First-principles data

crystal & space group & case & method & theoretical E$_{g}$ [eV] & experiment \\
\hline
Ca$_{3}$NP & P6$_{3}$/mmc, #194 & - & HSE06 hybrid DFT & 1.39 & - \\
BaAlZn$_{2}$Ga$_{2}$ & P$\bar{3}$m1, #164 & - & DFT (PBEsol) & 0.00 & - \\
Ba$_{3}$MgO & Pm$\bar{3}$m, #221 & - & HSE06 hybrid DFT & 0.00 & - \\
Na$_{2}$PdC$_{2}$ & P$\bar{3}$m1, #164 & uniaxial strain ∥ [0001]: -2.4% & DFT (PBEsol) & 0.57 & unstrained Na2PdC2 (P-3m1): smallest direct gap = 2.09 eV (powder, diffuse reflectance) \\
SbAlB2P4 & Pm & on the lattice of GaAlB2P4 & HSE06 hybrid DFT & 0.00 & - \\
Ag$_{2}$Te$_{2}$Se & C2/m, #12 & - & SCAN+rVV10 & 0.00 & - \\
Ga4P3As & R-3m & on the lattice of In4P3As & DFT-LDA & 0.00 & GaP0.75As0.25 (alloy, F-43m): band gap = 2.12 eV (300 K, indirect, single-crystal epitaxial film, optical measurement) \\
WPt$_{2}$Cu & P4/mmm, #123 & -0.75% equibiaxial strain in (100) & HISS+SOC & 0.00 & - \\
Ca$_{2}$MgN$_{2}$ & C2/m, #12 & -1% equibiaxial strain in (001) & DFT (PBEsol) & 0.15 & - \\
Pt$_{2}$Al & Cmc2$_{1}$, #36 & lattice fixed to that of Ni$_{2}$Al & HSE06 hybrid DFT & 0.00 & - \\
Li$_{2}$AcAlTeSe$_{2}$S & P1, #1 & - & HSE06 hybrid DFT & 2.82 & - \\
AlB2N3 & Imm2 & - & HSE06 hybrid DFT & 4.43 & - \\